Calculations on MnLi2O2F [Cc] (+2% (001) biaxial strain) with PBE yield a maximum site-projected spin moment of 3.575 μB.
With PBEsol, we obtain for GaRhLi2 [F-43m] (-3% (001) biaxial strain) an electronic density of states near the Fermi level (within about 0.2 eV) of 0.323 states/eV per atom, a mean Fermi velocity ⟨vF⟩ of 7.643 10⁵ m/s and an average in-plane normal stress (+ tensile, − compressive) of -2.473 GPa.
Calculations on Cs2HgGeCl6 [Amm2] (+0.75% uniaxial strain along [001]) with PET-OMAD-S (machine-learned potential) yield a volume of 29 Å^3/atom.
Calculations on NaCl-type cadmium monosulfide with r2SCAN+rVV10 yield a G_Hill of 40.08 GPa, a VRH-averaged elastic modulus E of 104.1 GPa, a second-order elastic constant C11 of 146.9 GPa, a second-order elastic constant C12 of 55.74 GPa and a second-order elastic constant C44 of 36.77 GPa. Measurements on CdS (P63mc) find a shear modulus of 15 GPa and a Young's modulus of 42 GPa.
With PBE+U, we obtain for V2Rb4O5 [P21/c] a unit cell dimension a of 6.950 Å, a lattice parameter b of 6.264 Å, a unit-cell parameter c of 10.40 Å and a conventional unit-cell parameter β of 102.9 deg.
With MACE-MPA-0 (machine-learned potential), we obtain for InMn2NaTe4 [I-42m] (remark: without LO-TO splitting) an ω_max(Γ) of 171 1/cm.
Calculations on TiWRe2Te8 [Pm] with r2SCAN+rVV10 yield an electronic density of states near the Fermi level (within about 0.4 eV) of 0.404 states/eV per atom.
Calculations on a sheet of CoBr2 with HSE06 yield a maximum site-projected spin moment of 2.651 μB.
With LDA, we obtain for MgGeO2 [Cmc21] a hole effective mass mh* harmonically averaged over directions of 0.957 m0.
With PBEsol, we obtain for Mo2W [P-3m1] (+3.6% (0001) biaxial strain) (remark: without LO-TO splitting) an ω_max(Γ) of 210 1/cm.
With PBE, we obtain for Ge3Si3N8 [C2] (+3.6% uniaxial strain along [100], other dimensions held) (remark: doubtful) a hole effective mass mh* harmonically averaged over directions of 1.429 m0 and a strain energy of 17.07 meV/atom.
Calculations on Ba3In2O6 [I4/mmm] (+1.2% uniaxial strain along [001]) with PBE yield a volume of 18 Å^3/atom. When unstrained Ba3In2O6 (I4/mmm) is measured, the volume is 17.33 Å³/atom (diffraction).